First-principles data

Calculations on Hf2Cu2Si2AsP (space group P4mm) with r2SCAN meta-GGA yield a resistivity from phonons at 300 K (in the basal plane) of 11.86 μΩ cm, a resistivity from phonons at 300 K (along c) of 45.12 μΩ cm, an electron-phonon coupling constant λ of 0.178 and an electrons' mean free path at 300 K of 20.03 nm.

With HSE06 hybrid DFT, we obtain for LaNi2Ga (space group R-3m) a volume of 18.1 Å³/atom.

With r2SCAN meta-GGA, we obtain for CoIn2 (space group I4/mcm) (remark: doubtful) a formation energy of 0.05 eV/atom.

With r2SCAN meta-GGA, we obtain for LaAgZnAs2 (space group P3m1) a formation energy of -0.82 eV/atom.

Calculations on CdZn2STeSe (space group C2) with r2SCAN meta-GGA (remark: without LO-TO splitting) yield a highest zone-center phonon frequency of 283 cm-1.

Calculations on V2In (space group I4/mmm) (-2% biaxial strain in the (001) plane) with N12 yield a lowest optical phonon at the zone centre (negative if imaginary) of 153.9 cm⁻¹.

Calculations on LaCuO (space group P4/nmm) with r²SCAN+D4 yield a formation energy of -1.89 eV/atom.

Calculations on ZnSe (space group P63/mmc) with GGA-PBEsol yield a volume of 18.5 Å³/atom. In experiments on ZnSe (F-43m), the volume is 22.55 Å³/atom (diffraction).

Calculations on CaZn2Al2 (space group P4/nmm) with BEEF-vdW yield a volume of 19.9 Å³/atom.

Calculations on TiNiCuSi2 (space group I-4m2) with WC yield a computed band gap of 0.00 eV.

Calculations on In2TeSeH2 (space group P-6m2) with PET-OMat-S (machine-learned potential) yield a bulk modulus of 42 GPa.

Calculations on Hf2TiC3 (space group I4/mmm) with PET-OMAD-S (machine-learned potential) yield an elastic constant C44 of 138.3 GPa, a Poisson's ratio (Hill average) of 0.211, a longitudinal speed of sound in a polycrystal of 6.543 km/s, a transverse speed of sound in a polycrystal of 3.958 km/s and an elastic Debye temperature of 576.2 K.

With rev-vdW-DF2, we obtain for LaHf2Zn3In6 (space group C2/m) a density of states within about 0.4 eV of the Fermi level of 0.384 states/eV per atom.

With PET-OMAD-S (machine-learned potential), we obtain for WNbGeSi3 (space group P4/mmm) an elastic constant C44 of 145.2 GPa, a Poisson's ratio (Hill average) of 0.207, a longitudinal speed of sound in a polycrystal of 6.490 km/s, a transverse speed of sound in a polycrystal of 3.946 km/s and an elastic Debye temperature of 535.5 K.

Calculations on rhombohedral FeF3 (space group R-3c) with HSE06 hybrid DFT (remark: not the ground state) yield a density of 3.471 g/cm³, a mean distance to the nearest neighbour of 1.936 Å, a lattice constant a of 5.283 Å, a lattice constant c of 13.40 Å and a mean distance from Fe to its 6 nearest neighbours of 1.936 Å. When it is measured, the density is 3.52 g/cm³ (293 K) and a = 5.21, c = 13.32 Å (VF3 type).

Calculations on wurtzite CdS (space group P63mc) with r2SCAN meta-GGA yield a volume of 25.5 Å³/atom. Experiment gives it a volume of 25.12 Å³/atom (diffraction).